First-principles data

carbon dioxide-III [Cmce] / LDA / hole mass (harmonic mean over directions): 2.280 m_e
Ag2InAsS4 [I-4] / r²SCAN / energy of formation: -0.25 eV/atom
Zr4NbGa3 [I4/mmm] / r²SCAN / reflectance at 589 nm: 58.58 % / refractive index at 589 nm: 4.237 / extinction coefficient at 589 nm: 3.673 / refractive index at 193 nm: 1.224 / extinction coefficient at 193 nm: 2.280
RhFe3 [Pmmn] / MACE-MPA-0 (machine-learned potential) / volume: 12.8 Å³/atom
ZrHfSe2Te2 [P2/m], +1.5% uniaxial strain along [100] / r2SCAN+rVV10+SOC / energy relative to the unstrained cell: 0.603 meV/atom / uniaxial stress, positive in tension: 0.440 GPa
NiCo6Ge [P-6m2], -1.5% biaxial strain parallel to (0001) / PBEsol+SOC / net moment: 1.13 μB/atom
AuBi3O6 [P2/m] / PBEsol / energy of formation: -0.97 eV/atom
lutetium(III) sulfide [Pnma], +2% strain applied along the [001] axis / TM / calculated band gap: 0.78 eV; vs experiment: unstrained Lu2S3 (R-3c): band gap = 3.2 eV